Computed values

| Compound | Symmetry | System | Method | Remark | Result | measured |
|---|---|---|---|---|---|---|
| SnCoRhTi | F-43m | Ga-on-Sn substitution (Ga_Sn), 1 in 8 | r²SCAN | not the ground state | lattice constant a 6.188 Å; mean distance from the doped site to its 8 nearest neighbours 2.617 Å; change in volume per atom -1.335 % | - |
| FeZn26Se27 | F-43m | - | r²SCAN | - | lattice constant a 17.00 Å | - |
| VMo2S3Se3 | Cm | - | r2SCAN+D3(BJ) | - | lattice constant a 15.45 Å; lattice constant b 3.243 Å; lattice constant c 7.300 Å; density 5.633 g/cm³; mean distance to the nearest neighbour 2.412 Å; β of the conventional cell 111.8 ° | - |
| Co7NiCu4 | P3m1 | Pt substituting for Co (site 5 of 7), 14.3% Pt | GGA-PBEsol | - | lattice constant a 2.528 Å; lattice constant c 24.46 Å; mean distance from the doped site to its 12 nearest neighbours 2.584 Å; change in volume per atom 5.615 % | - |
| AgPd4Ca5 | P4/mmm | - | r²SCAN | - | lattice constant a 3.541 Å; lattice constant c 17.71 Å; density 5.488 g/cm³; mean distance to the nearest neighbour 3.049 Å; shortest distance between two atoms 3.030 Å | - |
| Mo3TaSe8 | P-6m2 | Te-on-Se substitution (Te_Se) (site 4 of 4), 1 in 24 | r2SCAN+D3(BJ) | - | lattice constant a 3.350 Å; lattice constant c 26.03 Å; mean distance from the doped site to its 3 nearest neighbours 2.706 Å; change in volume per atom 1.035 % | - |
| AlCoMn2 | F-43m | Pd-on-Co substitution (Pd_Co), 1 in 8 | r²SCAN | doubtful: the run may have ended in a false, metastable or unconverged electronic or spin state | lattice constant a 5.950 Å; mean distance from the doped site to its 8 nearest neighbours 2.640 Å; change in volume per atom 2.147 % | - |
| AlZnAg2Te4 | I-4 | Sn-on-Al substitution (Sn_Al), 1 in 4 | r²SCAN | - | lattice constant a 6.337 Å; lattice constant c 12.23 Å; mean distance from the doped site to its 4 nearest neighbours 2.793 Å; change in volume per atom 1.440 % | - |
| Al4CuRu4Nb | Amm2 | - | r²SCAN | - | lattice constant a 3.100 Å; lattice constant b 4.220 Å; lattice constant c 21.01 Å | - |
| Sb2SeTe2 | C2/m | - | HSE06+D3 | - | lattice constant a 21.70 Å; lattice constant b 4.177 Å; lattice constant c 11.26 Å; density 6.284 g/cm³; mean distance to the nearest neighbour 2.907 Å; β of the conventional cell 116.1 ° | - |
| GaGeO3 | P-31m | - | r²SCAN | - | lattice constant a 4.968 Å; lattice constant c 5.851 Å | - |
| ZnCo2Ge | P4/mmm | - | r²SCAN | - | lattice constant a 2.845 Å; lattice constant c 5.674 Å; density 9.253 g/cm³; mean distance to the nearest neighbour 2.437 Å; shortest distance between two atoms 2.412 Å | - |
| ScAl3C3 | P63/mmc | - | r²SCAN | - | lattice constant a 3.346 Å; lattice constant c 16.72 Å | a = 3.355, c = 16.776 Å (diffraction) |
| BiFr3 | Fm-3m | Sn-on-Bi substitution (Sn_Bi), 1 in 8 | r²SCAN | - | lattice constant a 9.613 Å; mean distance from the doped site to its 8 nearest neighbours 4.148 Å; change in volume per atom 0.564 % | - |
| delafossite CuScO2 | R-3m | Ta-on-Cu substitution (Ta_Cu), 1 in 7 | r²SCAN | - | lattice constant a 3.222 Å; lattice constant c 17.20 Å; mean distance from the doped site to its 2 nearest neighbours 1.934 Å; change in volume per atom 1.352 % | - |
| Al8P5As3 | Cm | Se substituting for P (site 3 of 4), 1 in 10 | r²SCAN | - | lattice constant a 12.86 Å; lattice constant b 7.929 Å; lattice constant c 6.765 Å; mean distance from the doped site to its 4 nearest neighbours 2.537 Å; change in volume per atom 0.760 % | - |
| A15 Ti3Ir | Pm-3n | Sb substituting for Ti, 1 in 24 | r²SCAN | - | lattice constant a 5.009 Å; mean distance from the doped site to its 14 nearest neighbours 2.950 Å; change in volume per atom 0.766 % | - |
| Ba2UCoS6 | Fm-3m | - | GGA-PBEsol | - | lattice constant a 9.557 Å | - |
| AlGaIn2As4 | I-42m | Sn-on-Ga substitution (Sn_Ga), 1 in 5 | r²SCAN | - | lattice constant a 5.920 Å; lattice constant c 11.88 Å; mean distance from the doped site to its 4 nearest neighbours 2.677 Å; change in volume per atom 2.115 % | - |
| monoclinic barium carbonate | P2_1/m | Ge-on-C substitution (Ge_C), 1 in 8 | HSE | - | lattice constant a 4.555 Å; lattice constant b 5.383 Å; lattice constant c 7.045 Å; mean distance from the doped site to its 3 nearest neighbours 1.677 Å; change in volume per atom 2.489 % | - |
| Cu3Ni3Ti2 | R32 | - | r²SCAN | - | lattice constant a 6.775 Å; lattice constant c 7.358 Å | - |
| NiPdPt2Co2 | P4mm | Ru-on-Co substitution (Ru_Co) (next to 4 Co and 8 Pt), 25% Ru | GGA-PBEsol | - | lattice constant a 2.660 Å; lattice constant c 11.02 Å; mean distance from the doped site to its 12 nearest neighbours 2.664 Å; change in volume per atom 1.522 % | - |
| Al2Ta3C | P4_132 | Ti-on-Ta substitution (Ti_Ta), 1 in 12 | r²SCAN | - | lattice constant a 7.054 Å; mean distance from the doped site to its 2 nearest neighbours 2.174 Å; change in volume per atom -0.371 % | - |
| eldfellite (FeNaS2O8) | - | Ru-on-Fe substitution (Ru_Fe), 1 in 4 | r²SCAN | not the ground state | lattice constant a 7.996 Å; lattice constant b 5.204 Å; mean distance from the doped site to its 6 nearest neighbours 2.036 Å; change in volume per atom -0.169 % | - |
| MgCaGe | Pnma | As-on-Ge substitution (As_Ge), 1 in 8 | r²SCAN | - | lattice constant a 7.431 Å; lattice constant b 4.424 Å; lattice constant c 8.430 Å; mean distance from the doped site to its 9 nearest neighbours 3.030 Å; change in volume per atom -0.092 % | - |
| MgC2 (magnesium dicarbide) | P4_2/mnm | Pb-on-Mg substitution (Pb_Mg), 1 in 16 | HSE | - | lattice constant a 3.984 Å; lattice constant c 5.019 Å; mean distance from the doped site to its 2 nearest neighbours 2.486 Å; change in volume per atom 4.304 % | - |
| BeP2 (beryllium diphosphide) | C2/c | - | r²SCAN | - | lattice constant a 10.04 Å; lattice constant b 10.04 Å; lattice constant c 7.913 Å; β of the conventional cell 108.4 ° | - |
| Cu2SnS3 (dicopper tin trisulfide) | - | film, in (010) orientation,, about 11 Å thick (on the ordered crystal's own axes) | GGA-PBEsol | - | lattice constant a 3.850 Å; lattice constant b 5.334 Å; mean distance to the nearest neighbour 2.258 Å; height between the outermost atoms 9.886 Å | - |
| Co3RuSr2Ge4 | C222 | Fe-on-Co substitution (Fe_Co) (site 2 of 3), 1 in 9 | r²SCAN | - | lattice constant a 5.769 Å; lattice constant b 5.771 Å; lattice constant c 10.77 Å; mean distance from the doped site to its 4 nearest neighbours 2.320 Å; change in volume per atom 0.114 % | - |
| Cu2La2O5 | C2/m | - | r²SCAN | - | lattice constant a 13.10 Å; lattice constant b 4.038 Å; lattice constant c 5.089 Å; density 6.377 g/cm³; mean distance to the nearest neighbour 2.023 Å; β of the conventional cell 110.3 ° | - |
| V2Te3 | R-3c | - | GGA-PBEsol | - | lattice constant a 6.658 Å; lattice constant c 17.68 Å | - |
| Nb2CuSe6 | - | Sb-on-Se substitution (Sb_Se) (site 2 of 3) in a sheet, 1 in 18 | r²SCAN | - | lattice constant a 3.427 Å; lattice constant b 18.69 Å; height between the outermost atoms 4.175 Å; mean distance from the doped site to its 3 nearest neighbours 2.766 Å; change in area per atom 0.218 % | - |